Simulation summary

* monoclinic Cs₂CoSeSF (#8), +2% uniaxial strain along [11-20], other dimensions held: PET-OMat-S+D3(BJ) (machine-learned potential) strain energy per atom 2.208 meV atom⁻¹, longitudinal stress in uniaxial tension (+) or compression (−) 1.523 GPa
* tetragonal V₂MnIr₉ (#123): hybrid DFT (HSE06) (remark: not the ground state) magnetic moment per atom 0.3 μB/atom
* trigonal Ni₂CoCuIn₂ (#156): DFT (PBEsol) lattice parameter along the a axis 4.223 Å, unit-cell parameter c 5.205 Å, density 9.700 g/cm3, average distance from each atom to its closest neighbor 2.541 Å, minimum first-shell distance around Cu 2.589 Å, longest Cu bond length in the first coordination shell 2.940 Å
* hexagonal CeOF (#194): SevenNet-l3i5 (machine-learned potential) formation energy -3.3 eV atom⁻¹
* trigonal ordered Ta₀.₅Nb₀.₅C (#164), at 4 GPa: DFT-LDA (remark: doubtful) mean density of states in a window of roughly ±0.2 eV centred on EF 0.481 states/eV per atom
* monoclinic Ti₃B₂O (#12): DFT (PBEsol) Debye characteristic temperature from elastic data 747.7 K
* RaIrPdSe6 (P-6m2): rMS-RPBEl theoretical E_gap 0.0 eV
* triclinic SrLaZnNbO₆ (#1): MACE-MPA-0 (machine-learned potential) mean atomic volume 13 Å³ per atom
* rhombohedral Co₄ZnSi₃ (#146): PBEsol+DMFT maximum PM-phase persistent d-shell moment 0.249 Bohr magnetons, instantaneous d-shell moment (maximum over sites) 1.342 Bohr magnetons, quasiparticle mass enhancement 1/Z 1.447
* tetragonal U₂N₂Te (#139): PBEsol+SOC mean density of states in a window of roughly ±0.2 eV centred on EF 1.556 states/eV per atom, maximum atom-resolved spin moment 1.575 Bohr magnetons, maximum absolute m_orb over all atomic sites 1.747 Bohr magnetons
* tetragonal Pd₂Au₂Al (#139): PET-OMat-S (machine-learned potential) bulk modulus B0 142 GPa
* tetragonal La₅AgS₈ (#82): DFT (r2SCAN) mean atomic volume 24 Å³ per atom
* rhombohedral Co₂Cu₃ (#166): DFT (PBEsol) stiffness matrix element C13 109.6 GPa, stiffness matrix element C33 340.1 GPa, stiffness matrix element C44 62.81 GPa, maximum atom-resolved spin moment 1.616 Bohr magnetons, ν (Hill average) 0.321, isotropic aggregate VP 5.641 km/s
* orthorhombic BaCa₂Hg₄ (#71): r2SCAN+SOC mean density of states in a window of roughly ±0.2 eV centred on EF 0.647 states/eV per atom
* Pt2Al3 (P63/mmc), at 6 GPa: DFT (r2SCAN) lattice parameter along the a axis 3.853 Å, unit-cell parameter c 12.70 Å, density 9.584 g/cm3, average distance from each atom to its closest neighbor 2.481 Å, minimum first-shell distance around Al 2.446 Å, longest Al bond length in the first coordination shell 2.709 Å; vs experimental value: Pt2Al3 (phase not stated) at ambient pressure: density 9.862 g/cm³ (phase stable below 1794 K, X-ray)
* Ge2N2O (Cmc21): hybrid DFT (HSE06) mean atomic volume 14 Å³ per atom; vs experimental value: volume 13.68 Å³/atom (diffraction)